formula & symmetry & functional & density [g/cm³] & mean nearest-neighbour distance [Å] & unit cell dimension a [Å] & length of lattice vector b [Å] & c-axis length [Å] & average Ag-site bond length (9 nearest neighbors) [Å] & measured \\
\hline
AgCa & Cmcm, no. 63 & r²SCAN & 4.580 & 3.009 & 4.130 & 11.26 & 4.612 & 3.112 & a = 4.08, b = 11.48, c = 4.65 Å (diffraction, on the paper's own axes) \\